Calculated properties

Q: What does WC give for the Ti-Pt-Ag compound TiPtAg (space group P4/nmm)?
A: The theoretical band gap is 0.0 eV.

Q: What does PBEsol0 give for alpha-V2O5 (space group Pmmn) (-1.5% biaxial strain in the (100) plane)?
A: The theoretical band gap is 4.1 eV.
Experimentally, unstrained V2O5 (orthorhombic, Pmmn) has a band gap of 2.24 eV (semiconducting state, below transition temperature).

Q: What does hybrid DFT (HSE06) give for YVO4 (space group P2/c) (on the lattice of InVO4)?
A: The theoretical band gap is 3.7 eV.
In experiments on unstrained YVO4 (I41/amd), the optical gap is 4.0 eV (absorption edge, approximate).

Q: What does hybrid DFT (HSE06) give for the Hf-Nb-Ni compound Hf3NbNi2 (space group Fmm2)?
A: The theoretical band gap is 0.0 eV.

Task: estimate the DFT (PBEsol) result for the Rh-Ni compound Rh2Ni3 (space group Immm).
Answer: theoretical band gap 0.0 eV

Q: What does hybrid DFT (HSE06) give for hexagonal CdSe (biaxially strained by -2% in the (10-10) plane)?
A: The theoretical band gap is 1.5 eV.
When unstrained CdSe (P63mc) is measured, the band gap is 1.7 eV (300 K).

Task: estimate the r2SCAN+rVV10 result for Cd3Zn2SeTe4 (space group I-4m2).
Answer: theoretical band gap 1.2 eV

Q: What does LDA (VWN) give for hexagonal ZrO (space group P-62m) (+5.4% [0001]/[1-100] shear strain)?
A: The theoretical band gap is 0.0 eV.

Task: estimate the GW (G₀W₀@PBEsol) result for V (space group Im-3m).
Answer: theoretical band gap 0.0 eV
Experiment gives V (Im-3m) a band gap of 0 eV (a metal, no gap).

Q: What does hybrid DFT (HSE06) give for the silver thallium tin fluoride AgTlSnF6 (space group P312)?
A: The theoretical band gap is 4.6 eV.

Q: What does hybrid DFT (HSE06) give for Pb4SrSeS4 (space group Imm2)?
A: The theoretical band gap is 1.5 eV.

Task: estimate the hybrid DFT (HSE06) result for GeS (space group P4/nmm).
Answer: theoretical band gap 1.0 eV
As measured, GeS (Pnma) has a band gap of 1.65 eV.

Q: What does r2SCAN+rVV10 give for the barium lutetium oxide Ba3Lu4O9 (space group R-3)?
A: The theoretical band gap is 3.9 eV.
As measured, Ba3Lu4O9 (R3) has a band gap of 5.64 eV (powder, diffuse reflectance).

Q: What does r2SCAN+D3(BJ) give for SnTi2S5Se (space group P3m1) (fixed Hf2SnS5Se cell)?
A: The theoretical band gap is 0.2 eV.

Q: What does DFT (PBEsol) give for the tungsten oxide WO3 (space group P2_1/c)?
A: The theoretical band gap is 1.5 eV.
As measured, WO3 (phase not stated) has a band gap of 2.7 eV (indirect, approximate).

Q: What does hybrid DFT (HSE06) give for SnPtO4 (space group P2/m)?
A: The theoretical band gap is 1.5 eV.

Task: estimate the hybrid DFT (HSE06) result for the Ru-Co-Ni-Al compound RuCoNiAl3 (space group P4mm).
Answer: theoretical band gap 0.0 eV

Task: estimate the WC result for the lanthanum sodium oxide LaNaO2 (space group R-3m) (fixed LaCuO2 cell).
Answer: theoretical band gap 1.7 eV

Q: What does DD-PBE0 give for LiHfNO (space group Pmmn)?
A: The theoretical band gap is 3.2 eV.

Task: estimate the hybrid DFT (HSE06) result for the cesium yttrium selenide CsYSe2 (space group R3m).
Answer: theoretical band gap 2.8 eV

Task: estimate the optB88-vdW result for ScTaGa (space group P4/nmm).
Answer: theoretical band gap 0.0 eV

Task: estimate the hybrid DFT (HSE06) result for hexagonal-diamond Ge (space group P63/mmc) (+3% shear strain between [0001] and [11-20]).
Answer: theoretical band gap 0.3 eV

Task: estimate the DFT (LDA) result for ScAl3N4 (space group Amm2) (at 2 GPa).
Answer: theoretical band gap 2.8 eV

Q: What does DFT (r2SCAN) give for the Pd-Ni-Au-In compound PdNiAuIn (space group Pmmm) (ε_biax = -3% in the (001) plane, all other strains zero)?
A: The theoretical band gap is 0.0 eV.